Computed values

Within HSEsol, wurtzite CdSe (P63mc) (+1.5% shear strain between [11-20] and [1-100]) is found to have a calculated direct band gap of 1.575 eV. Experimentally, unstrained CdSe (hexagonal, P63mc) has a band gap of 1.74 eV.

Within GW (G0W0 from LDA), CsCl-type CsI (Pm-3m) (under an applied pressure of 1.5 GPa) is found to have a calculated direct band gap of 5.931 eV. Measurements on CsI (Pm-3m) at ambient pressure find a band gap of 6.2 eV.

AlGa<sub>3</sub>N<sub>4</sub> (Cm) (+2% equibiaxial strain in (100)) was studied in HSE06@PBE, where its calculated direct band gap equals 3.160 eV. As measured, AlGa3N4 (alloy, P63mc) has a band gap of 3.95 eV (film, 106 nm, 300 K, spectroscopic ellipsometry).

Within PBEsol+D3(BJ), GeSiO<sub>4</sub> (C222<sub>1</sub>) (+2% [001] uniaxial strain) is found to have a calculated direct band gap of 4.212 eV.

Within mBJ, HfSiC<sub>2</sub> (R3m) is found to have a calculated direct band gap of 1.970 eV.

A-type Lu<sub>2</sub>O<sub>3</sub> (P-3m1) was studied in LAK, where its calculated direct band gap equals 4.917 eV. When Lu2O3 (Ia-3) is measured, the band gap is 5.5 eV (optical edge).

HfGeO<sub>4</sub> (Cmmm) was studied in HSE03, where its calculated direct band gap equals 3.141 eV.

hexagonal MgCsCl<sub>3</sub> (-2.4% equibiaxial strain in (0001)) was studied in revPBE, where its calculated direct band gap equals 5.501 eV. In experiments on unstrained MgCsCl3 (P63/mmc), the band gap is 8.5 eV.

Within DFT-LDA, Ga2ZnO4 (Fd-3m) (on the lattice of Sc2ZnO4) is found to have a calculated direct band gap of 1.464 eV.

Within GW (G0W0 from PBE), CdHF (F-43m) is found to have a calculated direct band gap of 3.418 eV.

Nb<sub>2</sub>O<sub>5</sub> (I4/mmm) (under an applied pressure of 7.5 GPa) was studied in DFT-LDA, where its calculated direct band gap equals 1.103 eV. Experimentally, Nb2O5 (orthorhombic T-phase, Pbam) at ambient pressure has a band gap of 3.42 eV (powder, UV-vis spectroscopy).

Within r2SCAN meta-GGA, a two-dimensional (2D) nanosheet of GaNaI<sub>4</sub> is found to have a calculated direct band gap of 1.417 eV.